DFT results

MACE-MPA-0 (machine-learned potential) run on CoCu3 [R-3m], (11-20) surface, 5.0 Å film finished: specific surface energy = 1.72 J/m²
PBE run on Ti2NbVSi8 [C222] (remark: doubtful: it includes the strain energy of another functional's geometry) finished: energy relative to the composition-weighted average of TiVSi4 and TiNbSi4 in their F222 forms = 2.102 meV atom⁻¹
PBEsol run on (110) palladium surface, t_film = 5.5 Å finished: work function = 5.08 eV; vs observed: work function 5.07 eV ((110) face, from a review of measurements)
rev-vdW-DF2 run on GeBiSbTe4 [R3m], sheet, 1 layer finished: average nearest-neighbor distance = 2.994 Å, thickness excluding van der Waals radii = 11.23 Å, cell parameter a = 4.268 Å
LDA run on Sc2Ti2O7 [C2/m, no. 12] finished: mean atomic volume = 12.6 Å³/atom
PBEsol run on Ti2CrN3 [P-3m1], Sn substituting for Ti, 1 in 8 finished: cell parameter a = 3.007 Å, unit-cell parameter c = 7.103 Å, average distance from the dopant site to its 6 nearest neighbors = 2.146 Å, relative change in mean atomic volume = 3.168 %
vdW-DF-cx run on MgZnO2 [P3m1], Ag substituting for Zn, 1 in 9 finished: total magnetic moment per cell = 1 μB, largest single-site spin moment (m_max) = 0.272 μB
PBE run on HfSiC2 [R3m, no. 160], (0001) biaxial strain ε∥ = +2.25%, ordered-cell indexing finished: cell parameter a = 3.384 Å, unit-cell parameter c = 16.64 Å